crystal; space group; case; theory; remark; result; measured
O6PbSrZr2; No. 25; under uniaxial strain of -2.4% in the [010] direction; PBE; doubtful; hole eff. mass (directional harmonic avg.) 1.964 m₀; -
MgZn3Se4; P3m1; +1.5% biaxial strain in the (0001) plane; LDA; -; "ΔE vs. the undeformed cell 3.658 meV/atom; direction-averaged in-plane stress σ_ip (positive for tension) 1.799 GPa"; -
cubic AlBiO3; -; at 8 GPa; PBEsol; without LO-TO splitting; top zone-centre optical mode 756 cm^-1; -
AuMg3; No. 194; biaxially strained by -1.6% in the (0001) plane; SevenNet-l3i5 (machine-learned potential); -; volume per atom 20.1 Å^3/atom; unstrained AuMg3 (P63/mmc): volume = 19.72 Å³/atom (diffraction)
Cd3Te4Zn; No. 215; under uniaxial strain of -3.6% in the [110] direction; MACE-MPA-0 (machine-learned potential); -; volume per atom 34.4 Å^3/atom; -
Ta3V3GaGe; R3; at 10 GPa; PBEsol; -; near-Fermi-level density of states (DOS, window half-width ≈ 0.2 eV) 1.470 states/eV per atom; -
MoSSe3Ti; No. 156; ε_biax = -3% in the (0001) plane, all other strains zero; PBE+D3(BJ); -; "nearest-neighbor distance averaged over all atoms 2.473 Å; shortest Se nearest-neighbour distance 2.508 Å; longest Se–neighbour distance in the first coordination sphere 2.533 Å"; -
Ga2GeTe4; No. 166; -; r²SCAN+D3(BJ); -; near-Fermi-level density of states (DOS, window half-width ≈ 0.2 eV) 0.423 states/eV per atom; -
tetragonal cesium superoxide; -; biaxially strained by -2.4% in the (001) plane; PBEsol; -; wavenumber of the lowest-lying optical phonon at the Brillouin zone centre (negative if imaginary) 154.6 cm^-1; -
CdNiO2; R-3m; -; PBEsol; -; highest spin moment of any atom 1.509 Bohr magnetons; -
CrN3NbTi; No. 156; same cell size and shape as TiNbMoN3; revTPSS; -; magnetic moment per atom 0.42 μB per atom; -
HgMgSeTe; No. 160; -; GW (G0W0@PBEsol); -; calculated direct gap E_g,dir 0.839 eV; -
Ni2Pt; No. 139; -; EAM (force field); -; volume per atom 11.8 Å^3/atom; -
Al2TaNbO8; Cm; +2.4% biaxial strain in the (010) plane; PBE; -; "ΔE vs. the undeformed cell 13.72 meV/atom; direction-averaged in-plane stress σ_ip (positive for tension) 7.355 GPa"; -
HZO (HfZrO4); No. 59; -; PBEsol; -; conduction-band effective mass 0.91 m₀; -
cubic perovskite cesium lead tribromide; -; +2.4% axial strain along [110] at fixed cross-section; rSCAN; -; hole eff. mass (directional harmonic avg.) 0.209 m₀; unstrained CsPbBr3 (Pnma): hole mass = 0.24 m_e (single crystal, angle-resolved photoelectron spectroscopy)